Q: What does PET-OMat-S (machine-learned potential) give for Li4ZnN2 (space group C2/m)?
A: The average volume per atom is 10 Å^3/atom.

Task: estimate the MACE-MPA-0 (machine-learned potential) result for Ir2Co (space group C2/m).
Answer: average volume per atom 13 Å^3/atom

Q: What does PBEsol give for Sc6PtSeS (space group P-6)?
A: The average volume per atom is 19 Å^3/atom.

Q: What does PBEsol give for Sc3BiS6 (space group P2_1/m)?
A: The average volume per atom is 20 Å^3/atom.

Task: estimate the PET-OMat-S (machine-learned potential) result for CaCrMoO6 (space group Cm).
Answer: average volume per atom 16 Å^3/atom

Task: estimate the PET-OMat-S (machine-learned potential) result for Pb2Cd2Sn4Te7S (space group Cm).
Answer: average volume per atom 33 Å^3/atom

Q: What does PBEsol give for V2AgGa (space group P2_1/m)?
A: The average volume per atom is 14 Å^3/atom.

Task: estimate the r2SCAN result for Mg3VRh4 (space group P4/mmm).
Answer: average volume per atom 14 Å^3/atom

Q: What does PET-OMAD-S (machine-learned potential) give for Ag2Cu3 (space group P4/mmm)?
A: The average volume per atom is 13 Å^3/atom.

Q: What does MACE-MPA-0 (machine-learned potential) give for TiCoIr (space group Imma)?
A: The average volume per atom is 14 Å^3/atom.

Task: estimate the rVV10 result for ZrTi3Se8 (space group R-3m).
Answer: average volume per atom 24 Å^3/atom

Q: What does MACE-MPA-0 (machine-learned potential) give for Ag2SiSeTe2 (space group Cmc2_1)?
A: The average volume per atom is 30 Å^3/atom.

Task: estimate the MACE-MPA-0 (machine-learned potential) result for Mg3La2Co2 (space group C2/m).
Answer: average volume per atom 22 Å^3/atom

Q: What does bond-order (force field) give for ZnTe (space group Pmmn)?
A: The average volume per atom is 31 Å^3/atom.
Experiment gives ZnTe (F-43m) a volume of 28.08 Å³/atom (diffraction).

Q: What does PET-OMAD-S (machine-learned potential) give for InAsS3Se (space group P1)?
A: The average volume per atom is 26 Å^3/atom.

Task: estimate the LDA result for U2PN2 (space group P-3m1).
Answer: average volume per atom 15 Å^3/atom